crystal	symmetry	case	theory	remark	work function Φ [eV]	measured
CuAl2-type FeSn2	-	(101) surface, 8.1 Å slab	r²SCAN	not the ground state; doubtful	4.21	-
Hf1 S2 Se2 Ti1	Cm	freestanding sheet, 2-layer stack	PBE+D3(BJ)	-	5.48	-
N1 Ta1	-	(10-10)-oriented film, thickness of about 8 Å, with substitution of the outermost Ta by Mo	GGA-PBEsol	-	4.39	-
Au3Cd2	C2/m	(001) surface, 4.7 Å film	GGA-PBEsol	-	4.32	-
rock-salt TaC	Fm-3m	(110) surface, 9.5 Å film	GGA-PBE	-	3.99	TaC (Fm-3m): work function 3.8 eV
Mn	Fm-3m	(110) surface, 13.5 Å slab	LDA	doubtful	4.66	Mn (I-43m): work function 4.08 eV (photoelectric)
Ge1 Ni2 Si1	Pmn21	(100) surface, 8.4 Å slab	GGA-PBEsol	-	4.76	-
In2 S1 Se1	-	Br_Se center in a sheet, substituted fraction x = 1/9	WC	doubtful	4.20	-
Bi1 Li1 Pd2	Fm-3m	(110) surface, 6.8 Å slab	GGA-PBE	-	3.83	-
H1 Ni1	Fm-3m	(001) surface, 9.3 Å slab	BLYP	-	4.08	-
Ni1 Pt2	P-3m1	(0001) surface, 19.4 Å slab	GGA-PBEsol	-	5.53	-
face-centered cubic Pd	-	(110) surface, 11.1 Å slab	LDA	-	5.18	work function 5.07 eV (single crystal, (110) face, recommended from several methods)
Pb3SiC2	P3m1	sheet, 2 layers	LDA	doubtful	4.81	-
Ga1 Sb1 Te3	R3m	freestanding sheet, 3-layer stack	LDA	doubtful	4.84	-
B2 RuSi	-	(110) surface, 10.3 Å slab	GGA-PBEsol	-	5.00	-
hcp Al	P63/mmc	(10-10) surface, 9.8 Å film	r²SCAN	-	4.15	Al (Fm-3m): work function 4.23 eV
Cr3Te4	C2/m	(110) surface, 11.2 Å film	HSE	doubtful: this k-mesh is coarse for a metal	5.20	Cr3Te4 (C2/m): work function 5.49 eV (film, 7 nm, synchrotron photoemission)
Cd1 Hf4 Pd1	C2/m	(100) surface, 5.9 Å slab	r²SCAN	-	3.84	-
HfSTe	P3m1	sheet, 2 layers	PBE+D3(BJ)	doubtful	4.83	-
Ba2IrO4	-	(001) film, about 13 Å thick (on the ordered crystal's own axes)	r²SCAN	-	2.10	-
In1 Li2 Pd1	F-43m	(110) surface, 8.9 Å slab	PW91	-	3.96	-
Al4 W1	I4/m	(110) surface, 9.3 Å slab	BLYP	-	3.53	-
Janus PtSSe	-	freestanding sheet, 4-layer stack	LDA	doubtful	5.83	-
C40 NbSi2	-	(0001) surface, 11.0 Å slab	GGA-PBE	-	4.05	NbSi2 (P6222): work function 4.34 eV